First-principles data

HSE run on Cd2PbS3 (P63mc) finished: calculated band gap Eg = 2.27 eV
r²SCAN run on tetragonal Al4PAs3 (P-4m2, tetragonal), biaxially strained by +3% in the (001) plane finished: lattice parameter along the a axis = 4.097 Å, c-axis length = 10.91 Å, ρ_calc = 3.298 g/cm^3, avg. NN distance rNN = 2.454 Å, minimum distance from As to its nearest neighbors = 2.473 Å, longest As–X distance (X = first-shell neighbor) = 2.476 Å
HSE run on hexagonal SrAg3Ga2 (P6/mmm, hexagonal) (remark: without LO-TO splitting) finished: highest phonon wavenumber at q = 0 (without LO–TO splitting) = 179 1/cm
WC run on LiInTe2 (P3m1) finished: E_form = -0.49 eV per atom
r2SCAN+D4 run on monoclinic MgCdZnSe2S (C2, monoclinic) (remark: doubtful: it includes the strain energy of another functional's geometry) finished: MgCdZnS3–MgCdZnSe3 mixing energy (Imm2 endmembers as reference) = 6.997 meV/atom
rMS-RPBEl run on rhombohedral ZrTiCSe (R3m, rhombohedral) finished: DOS within ~0.2 eV of EF = 0.180 states/eV per atom, average Fermi velocity = 3.372 10⁵ m/s
DFT-LDA run on rhombohedral B2NSb (R3m, rhombohedral) finished: DOS within ~0.2 eV of EF = 0.149 states/eV per atom
GGA-PBEsol run on rhombohedral AuSn2Sb (R-3m, rhombohedral) (remark: without LO-TO splitting) finished: highest phonon wavenumber at q = 0 (without LO–TO splitting) = 121 1/cm
r²SCAN run on orthorhombic NiBiTe (Pmn21, orthorhombic) finished: lowest zone-center optical phonon frequency (negative if imaginary) = 69.22 1/cm
HSE run on B3 ZnO, -1.2% [001] uniaxial strain (remark: without LO-TO splitting) finished: highest phonon wavenumber at q = 0 (without LO–TO splitting) = 391 1/cm; vs measured: ZnO (P63mc): highest zone-centre phonon = 552 cm⁻¹ (the silent B1 mode, at 10 K, by inelastic neutron scattering, on a single crystal)
PET-OMAD-S (machine-learned potential) run on trigonal AlB2N3 (P3m1, trigonal), biaxially strained by +2% in the (11-20) plane finished: average volume per atom = 7.6 Å^3/atom
HSE run on hexagonal CaAuSi (P-6m2, hexagonal), at the lattice parameters of SrAuSi finished: calculated band gap Eg = 0.00 eV